Computed values

A neutral La vacancy in La2Cu2Ga (C2/m) (35-atom cell) was studied in EV93, where its density of states within about 0.4 eV of the Fermi level equals 0.798 states/eV per atom.
Within DFT (LDA), the (110) surface of cubic ZrPtZn2 (F-43m) (4.5 Å slab) (remark: doubtful: it includes the strain energy of another functional's geometry) is found to have a surface energy of 2.12 J/m².
A Te_Br center in rhombohedral CsBrF6 (R-3m) (substitution level 1/4) was studied in DFT (LDA), where its net spin moment of the cell equals 1 μB and its largest spin moment on one atom equals 0.220 μB.
A Si_Al center (site 1 of 4) in hexagonal Ag5Cu2Al7 (P-6m2) (14.3% Si-doped) was studied in hybrid DFT (HSE06) (remark: doubtful: the cells may differ in a second way, such as a distortion that only some of them made, so their differences needn't come from the stated change), where its density of states within about 0.4 eV of the Fermi level equals 0.224 states/eV per atom.
A neutral v_C center (site 3 of 3) in rhombohedral Zr2Nb2C3 (R3m) (periodic cell with 28 atoms) was studied in DFT (r2SCAN), where its density of states within about 0.4 eV of the Fermi level equals 0.470 states/eV per atom.
orthorhombic BaZnO2 (Pna21) was studied in MACE-MPA-0+D3(BJ) (machine-learned potential), where its volume equals 17.6 Å³ per atom. When BaZnO2 (P3121) is measured, the volume is 17.00 Å³/atom (diffraction).
Within DFT (r2SCAN), the (11-20) surface of trigonal NiAgCu2Al6 (P3m1) (4.1 Å slab) is found to have a mean distance to the nearest neighbour of 2.471 Å, a distance between the film's outermost nuclei of 2.602 Å and a shortest distance between two atoms of 2.396 Å.
An Ag_Ti center in monoclinic TiNb2C2 (C2/c) (substitution level 1/6) was studied in DFT-PBEsol, where its substitution energy equals 4.29 eV.